Calculated properties

Crystal, Symmetry, System, experiment, Functional, Remark, top zone-centre optical mode [cm^-1]
HfTiO₄, "I4̄m2, tetragonal", at a pressure of 5 GPa, -, SevenNet-0 (machine-learned potential), without LO-TO splitting, 649
WC-type NbN, P-6m2, -, -, r²SCAN, without LO-TO splitting, 534
HfO₂, "P4₂/nmc, tetragonal", -, HfO2 (P21/c): highest zone-centre phonon = 773 cm⁻¹ (Raman scattering), PBEsol+SOC, without LO-TO splitting, 664
PbTaGe₂, "Pmm2, orthorhombic", -, -, AM05, without LO-TO splitting, 261
CsCu₂Br₃, "Cmcm, orthorhombic", -, -, PET-OMat-S (machine-learned potential), without LO-TO splitting, 170
Cs₂SnI₆ double perovskite, -, -, -, r²SCAN, without LO-TO splitting, 159
B₃SbP₄, "P4̄m2, tetragonal", -, -, MACE-MPA-0 (machine-learned potential), without LO-TO splitting, 556
SrCaF₄, "R3̄m, rhombohedral", (0001)-plane biaxial strain: +3%, -, PET-OMAD-S (machine-learned potential), without LO-TO splitting, 322
Ga₄PAs₃, "R3m, rhombohedral", -, -, PET-OMat-S+D3(BJ) (machine-learned potential), without LO-TO splitting, 356
RuCo₃, "Cmmm, orthorhombic", -, -, MACE-MPA-0 (machine-learned potential), without LO-TO splitting, 208
SiGe, "R3̄m, rhombohedral", -, "Si0.5Ge0.5 (diamond-type random alloy, Fd-3m): highest zone-centre phonon = 490 cm⁻¹ (film, 300 K, Raman scattering)", GFN1-xTB (tight binding), without LO-TO splitting, 389
LaBiAl₂O₆, "R3, rhombohedral", -, -, PET-OMat-S (machine-learned potential), without LO-TO splitting, 714